First-principles data

DFT-HSE06 predicts that a Pb-on-Ge substitution in InGeO3 in #162 (substituted fraction x = 1/6) (remark: doubtful: it includes the strain energy of another functional's geometry) has a substitution energy of 2.44 eV.
GAM predicts that a Pb-on-Al substitution in AlGaCu4TiSc in #123 (substituted fraction x = 1/4) has a density of states within about 0.4 eV of the Fermi level of 0.346 states/eV per atom.
DFT-r2SCAN predicts that a C-on-N substitution (site 4 of 4) in Ti4Zr3N7 in #166 (14.3% C-doped) has a density of states within about 0.4 eV of the Fermi level of 0.358 states/eV per atom.
DFT-HSE06 gives an Al-on-Co substitution (site 1 of 2) in NiCo3Si8 in #123 (substituted fraction x = 1/12) a substitution energy of 2.60 eV.
DFT-PBEsol gives Au3Sr in #166 an elastic constant C13 of 29.25 GPa, an elastic constant C33 of 67.33 GPa, an elastic constant C44 of 17.60 GPa, a Poisson's ratio (Hill average) of 0.343, a longitudinal speed of sound in a polycrystal of 2.736 km/s and a transverse speed of sound in a polycrystal of 1.338 km/s.
DFT-HSE06 predicts that the (311) surface of L12 MnNi3 in Pm-3m (4.2 Å film) has a density of states within about 0.2 eV of the Fermi level of 0.182 states/eV per atom, a spin polarisation near the Fermi level of 5.59 % and a largest spin moment on one atom of 4.168 μB.
PBEsol+D3 predicts that Ca4Zn2Cd2As3P in Pm (remark: doubtful: it includes the strain energy of another functional's geometry) has an energy of mixing from Ca2ZnCdP2 and Ca2ZnCdAs2 in the P2/m structure of 4.469 meV/atom.
DFT-HSE06 gives FeSb4 in #20 a calculated widest gap near the Fermi level of 0.936 eV and a calculated gap between filled and empty levels of 0.936 eV.
DFT-HSE06 predicts that Bi2TmO4Cl in #123 has a largest spin moment on one atom of 1.975 μB.
TM gives Ru substituting for Fe (site 1 of 3) in Fe4OF7 in Imm2 (1 in 12) (remark: doubtful: the moment doesn't fit the electron count, so bands are partly filled on this k-mesh) a net spin moment of the cell of 3.389 μB and a largest spin moment on one atom of 3.724 μB.
SOGGA predicts that Pd2Pt6Si in Immm (remark: doubtful: the cell and its end members may not have kept one structure) has an energy of mixing from Pd8Si and Pt8Si in the I4/mmm structure of 1.840 meV/atom.
DFT-PBEsol predicts that a H-on-O substitution (site 1 of 6) in Bi2S3O12 in #15 (substituted fraction x = 1/24) has a lattice constant a of 18.04 Å, a lattice constant b of 6.841 Å, a lattice constant c of 8.465 Å, a mean distance from the doped site to its nearest neighbour of 1.362 Å and a change in volume per atom of 6.671 %.
mBEEF gives Pt2MnZr(100) surface in #139 (8.0 Å thick layer) a density of states within about 0.2 eV of the Fermi level of 0.706 states/eV per atom, a spin polarisation near the Fermi level of -5.82 % and a largest spin moment on one atom of 4.417 μB.
DFT-r2SCAN predicts that CuAu3(311) surface in #221 (3.6 Å thick layer) has a work function of 4.83 eV.
HSE06+D3(BJ) gives a sheet of TaMoS2Se2 in P2/m (1 layer) a density of states within about 0.2 eV of the Fermi level of 0.301 states/eV per atom.
DFT-PBEsol predicts that CuMn4Ti5(110) surface in #123 (6.3 Å thick layer) (remark: doubtful) has a magnetic moment of 0.39 μB/atom.
DFT (LDA) predicts that Sn3AlCa4(101) surface in #140 (8.0 Å thick layer) has a density of states within about 0.2 eV of the Fermi level of 0.498 states/eV per atom.
rMS-RPBEl predicts that Rb2Te5(110) surface in #12 (13.5 Å thick layer) has an ionization potential of 3.54 eV.
HISS predicts that Ag2Pt3(110) surface in #139 (3.9 Å thick layer) (remark: doubtful: it includes the strain energy of another functional's geometry) has a surface energy of 1.65 J/m2.
PBEsol+DMFT predicts that Mn3B4(100) surface in #71 (5.8 Å thick layer) has a largest lasting moment of a d shell in the paramagnet of 3.336 μB and a largest instantaneous moment of a d shell of 3.536 μB.
HSE12s gives a nanosheet of 16H polytype of cadmium diiodide in #186 (2L) a calculated smallest direct gap of 3.618 eV. Measurements on CdI2 (4-layer polytype, P-3m1) find a smallest direct gap of 3.6 eV (film, 150 nm, 295 K, optical absorption).
r2SCAN+D3(BJ) predicts that a Cu-on-Nb substitution in 2H-niobium(IV) selenide in #194 (substituted fraction x = 1/8) has a lattice constant a of 3.440 Å, a lattice constant c of 12.96 Å, a mean distance from the doped site to its 6 nearest neighbours of 2.622 Å and a change in volume per atom of -0.564 %.
r2SCAN+D3(BJ)-ATM gives the (010) face of zinc metasilicate (ZnSiO3) in #30 (10.8 Å thick layer) an electron affinity of 3.52 eV.
PET-OMat-S (machine-learned potential) predicts that Cu2PtAgIr8 in #44 has a volume of 14.5 Å³/atom.